Computed values

crystal  space group  system  method  remark  result  measured
Cd1 Y1  Pm-3m  -  PET-OMAD-S (machine-learned potential)  -  Voigt–Reuss–Hill shear modulus 24.02 GPa; Young's modulus (Voigt–Reuss–Hill average) 63.29 GPa; elastic constant C11 72.75 GPa; elastic constant C12 50.39 GPa; elastic constant C44 39.82 GPa; polycrystalline Poisson's ratio ν (Hill average) 0.318  -
CaPb3Se4  Pm-3m  -  PBE  -  m_h* (harmonic average over directions) 0.122 mₑ; Voigt–Reuss–Hill shear modulus 27.19 GPa; Young's modulus (Voigt–Reuss–Hill average) 68.49 GPa; largest normal-mode wavenumber at the simulation cell's Brillouin-zone center 134.7 cm^-1; excess enthalpy over a mechanical mixture of Fm-3m CaSe and Fm-3m PbSe 6.609 meV/atom; polycrystalline Poisson's ratio ν (Hill average) 0.260  -
TiAg  P4/nmm  -  PBEsol  -  enthalpy of formation -0.08 eV/atom  formation enthalpy -3.199 kJ/mol (powder, direct synthesis calorimetry)
2H-SnS2  P-3m1  -1% isotropic strain within the (0001) plane  r2SCAN0  -  computed bandgap energy 3.05 eV  unstrained SnS2 (CdI2 type, berndtite, P-3m1): band gap 2.2 eV
sphalerite (ZnS)  -  (001) in-plane biaxial strain of +3%, no out-of-plane cell relaxation  optB88-vdW  -  conduction-band effective mass 0.15 mₑ  unstrained ZnS (cubic, F-43m): electron mass 0.34 m_e
2H-CuAlO2  P63/mmc  -  PET-OMat-S (machine-learned potential)  -  κ_l,avg (300 K) 45.14 W m-1 K-1; phonon thermal conductivity perpendicular to the c-axis at room temperature 43.83 W m-1 K-1; lattice thermal conductivity in the c direction at room temperature 47.77 W m-1 K-1; isotropic average of the lattice thermal conductivity tensor at room temperature in the absence of isotopic disorder 45.72 W m-1 K-1  CuAlO2 (delafossite, R-3m): thermal conductivity 3.5 W/(m K) (298 K), thermal conductivity 3.5 W/(m K) (298 K, bulk material)
Al1 N1  Fm-3m  -  PET-OMAD-S (machine-learned potential)  -  polycrystalline Poisson's ratio ν (Hill average) 0.159; longitudinal wave speed c_L in a polycrystal 11.55 km s⁻¹; isotropic aggregate V_S 7.354 km s⁻¹; Debye temperature from elastic constants 1190 K  Al1 N1 (P63mc): transverse speed of sound 6.36 km/s, Debye temperature 1150 K (298 K); Al1 N1 (hexagonal, P63mc): Poisson's ratio 0.25 (ceramic); Al1 N1 (wurtzite, P63mc): longitudinal speed of sound 10127 m/s
layered LiCoO2  R-3m  -  PBEsol  -  Voigt–Reuss–Hill shear modulus 92.11 GPa; Young's modulus (Voigt–Reuss–Hill average) 231.9 GPa; elastic constant C11 369.3 GPa; elastic constant C12 113.5 GPa; elastic constant C13 75.89 GPa  shear modulus 80 GPa (pulse-echo ultrasound), Young's modulus 198 GPa (pulse-echo ultrasound)
Cu1 Ta2 W1  P4/mmm  -  r²SCAN  without LO-TO splitting  ω_max(Γ) 197 cm^-1  -
cubic AlP  -  external pressure of 6 GPa  PBEsol  -  atomic volume 19.2 Å3/atom  -
wurtzite GaP  -  -  AM05  -  m_h* (harmonic average over directions) 0.255 mₑ  GaP (F-43m): hole mass 0.6 m_e (single value)
CaNi2Ge2  I4/mmm  -  PW91  -  DOS within ~0.2 eV of E_F 0.612 states/eV per atom  -
rock-salt MgS  Fm-3m  +1% isotropic strain within the (001) plane  PBE+D3(BJ)  doubtful  m_h* (harmonic average over directions) 0.504 mₑ  -
Mg1 Sc1  R-3m  -  PET-OMAD-S (machine-learned potential)  -  K_0 47 GPa  -
Ti4Mo2CN  P-3m1  -  SevenNet-0 (machine-learned potential)  doubtful: it relaxed to a cell whose proportions differ from the given one's by over 8%  atomic volume 13.5 Å3/atom  -
C1 Mo1 Ti1 Zr1  P63mc  -  PBEsol  -  computed bandgap energy 0.00 eV  -
aurostibite (AuSb2)  -  external pressure of 8 GPa  PBEsol  -  unit-cell parameter a 6.503 Å; mass per unit volume 10.64 g/cm^3; avg. NN distance r_NN 2.694 Å; smallest first-neighbour distance of antimony 2.694 Å; maximum distance from Sb to its first-shell neighbors 2.843 Å; ΔV/V_0 -7.357 %  AuSb2 (aurostibite, Pa-3) at ambient pressure: a = 6.659 Å; AuSb2 (cubic, Pa-3) at ambient pressure: density 9.98 g/cm³
N4 Nb1 Ti1 Zr2  P-6m2  -  PET-MAD-S 1.6 (machine-learned potential)  -  enthalpy of formation -1.77 eV/atom  -
Be1 Li1 P1 S4  I-4  -  PET-OMat-S (machine-learned potential)  -  enthalpy of formation -0.74 eV/atom  -
HfAlCN  P3m1  -  r2SCAN+D3(BJ)-ATM  -  atomic volume 11.1 Å3/atom  -
Cu3Au-type HfRh3  -  -1.2% isotropic strain within the (001) plane  PBE  -  DOS within ~0.2 eV of E_F 0.850 states/eV per atom; Fermi velocity averaged over the Fermi surface 4.440 10⁵ m/s  -
zinc-blende AlAs  F-43m  -1% uniaxial strain along [111]  GW (G0W0 from PBE)  -  computed minimum direct band gap 2.960 eV  unstrained AlAs (F-43m): smallest direct gap 3.02 eV (298 K, at zone centre)
hexagonal La2O2S  P-3m1  -  PBEsol  -  unit-cell parameter a 4.016 Å; lattice parameter c 6.872 Å; mass per unit volume 5.916 g/cm^3; avg. NN distance r_NN 2.520 Å; mean separation ⟨d⟩ between sulfur and its 6 closest neighbors 3.011 Å  a = 4.04 Å (hexagonal), density 5.77 g/cm³
Ni3 P2 Sn2  R-3m  -  PW91  doubtful: it includes the strain energy of another functional's geometry  enthalpy of formation -0.24 eV/atom  -
cubic Rb2Se  -  -  LDA  -  computed bandgap energy 1.71 eV  -
zinc-blende ZnSe  F-43m  -  PET-OMat-S (machine-learned potential)  -  enthalpy of formation -0.71 eV/atom  formation enthalpy -163 kJ/mol (298 K)
beta-BaCu2S2  -  -  MACE-MPA-0 (machine-learned potential)  -  atomic volume 19.8 Å3/atom  BaCu2S2 (Pnma): volume 19.51 Å³/atom (diffraction)
Cd1 Te1  -  +1.5% isotropic strain within the (001) plane  PBEsol  -  E_strain 1.684 meV/atom; mean biaxial stress (tension positive) 0.581 GPa  -
WNbAlC  P-6m2  -  PBEsol  -  K_0 206 GPa  -
cubic KTaO3  -  -2.4% isotropic strain within the (001) plane  PBEsol  -  lowest zone-center optical phonon frequency (negative if imaginary) -148.5 cm^-1  -
Nb  Im-3m  -  PBE  -  DOS within ~0.2 eV of E_F 1.544 states/eV per atom; Fermi velocity averaged over the Fermi surface 5.516 10⁵ m/s  -
Pt1 S1  P42/mmc  (001) in-plane biaxial strain of -3%, no out-of-plane cell relaxation  GW (G0W0 from PBE)  -  computed bandgap energy 0.95 eV  unstrained Pt1 S1 (P42/mmc): band gap 0.64 eV (thermal gap)